First-principles data

Q: What does r²SCAN+rVV10 give for C12H14N4O4Zn (C2/c)?
A: The volume per atom is 9.7 Å³ per atom.

Q: What does r²SCAN+U give for Ba3CoSn2O9 (P-3m1)?
A: The average electron effective mass is 4.50 mₑ.

Task: estimate the r2SCAN result for YScPd4Al2 (P-6m2).
Answer: interband part of Im ε(ω) at a photon energy of 0.5 eV 93, interband part of Im ε(ω) at a photon energy of 0.75 eV 34, interband part of Im ε(ω) at a photon energy of 1 eV 21, interband part of Im ε(ω) at a photon energy of 1.25 eV 14, interband part of Im ε(ω) at a photon energy of 1.5 eV 10 and interband part of Im ε(ω) at a photon energy of 2 eV 7.8

Task: estimate the r2SCAN result for NiAuF (Pmn2_1).
Answer: 11 component of the elastic stiffness tensor in Voigt notation 140 GPa, 12 component of the elastic stiffness tensor in Voigt notation 40.8 GPa, 13 component of the elastic stiffness tensor in Voigt notation 52.3 GPa, 22 component of the elastic stiffness tensor in Voigt notation 124 GPa, 23 component of the elastic stiffness tensor in Voigt notation 47.4 GPa and 33 component of the elastic stiffness tensor in Voigt notation 76.4 GPa

Q: What does r2SCAN give for TiRh3Zn2 (P4/mmm)?
A: The reflectivity at 450 nm is 53 %, the reflectivity at 550 nm is 48 %, the reflectivity at 633 nm is 51 % and the reflectivity at 650 nm is 52 %.

Q: What does r2SCAN give for MgVPt2 (P4/mmm)?
A: The Re ε_r at 633 nm wavelength is -3.8 and the ε_2 at 633 nm is 25.

Q: What does r2SCAN give for Os2Al3 (I4/mmm)?
A: The Re ε_r at 633 nm wavelength is 10 and the ε_2 at 633 nm is 10.

Task: estimate the r²SCAN with spin–orbit coupling result for PbBiF7 (P2_1).
Answer: energy separation of the spin-split valence bands 0.00 meV, k-linear spin-splitting coefficient of the valence band 0.07 eV Å, energy separation of the spin-split conduction bands 79 meV and conduction-band spin-splitting coefficient α 0.42 eV Å

Task: estimate the r2SCAN result for Eu2Cu6P5 (I4/mmm).
Answer: shear modulus 58.2 GPa, Young's modulus of elasticity 147 GPa, Poisson coefficient 0.27, mass density 7.01 g cm⁻³, bulk modulus B 106 GPa and A_U 0.36

Task: estimate the r2SCAN result for MgIn2F4 (I4/mmm).
Answer: mean Bader charge on magnesium atoms 1.79 e, mean Bader charge on indium atoms 0.90 e and mean Bader charge on fluorine atoms -0.90 e

Task: estimate the r2SCAN result for Gd(SeO3)Br (Pnma).
Answer: Se–O nearest-neighbor distance 1.68 angstrom, Gd–O nearest-neighbor distance 2.24 angstrom and Gd–Br nearest-neighbor distance 2.92 angstrom

Q: What does r2SCAN give for Hf2NbC2 (C2/c)?
A: The 44 component of the elastic stiffness tensor in Voigt notation is 128 GPa, the 55 component of the elastic stiffness tensor in Voigt notation is 174 GPa, the 66 component of the elastic stiffness tensor in Voigt notation is 107 GPa, the 15 component of the elastic stiffness tensor in Voigt notation is -24.2 GPa, the 25 component of the elastic stiffness tensor in Voigt notation is 2.5 GPa and the 35 component of the elastic stiffness tensor in Voigt notation is -0.6 GPa.

Q: What does r2SCAN give for BaRh2O4 (Pmmn)?
A: The B/G is 2.88, the longitudinal wave velocity is 5.35 km/s, the S-wave velocity V_S is 2.61 km/s, the average acoustic velocity is 2.93 km/s, the θ_Debye is 359 K and the minimum lattice thermal conductivity is 0.99 W/m·K.

Q: What does r2SCAN give for GeP3 (Pmm2)?
A: The volume per atom is 17.2 Å³ per atom.
In experiments on GeP3 (R-3m), the volume is 17.81 Å³/atom (diffraction).

Task: estimate the r2SCAN result for Ca2ScInO5 (Cmc2_1).
Answer: bulk modulus B 59.2 GPa

Task: estimate the r2SCAN result for LiGdPdSn (F-43m).
Answer: shear modulus 47.8 GPa, Young's modulus of elasticity 121 GPa, Poisson coefficient 0.27, mass density 8.39 g cm⁻³, bulk modulus B 86.7 GPa and A_U 0.39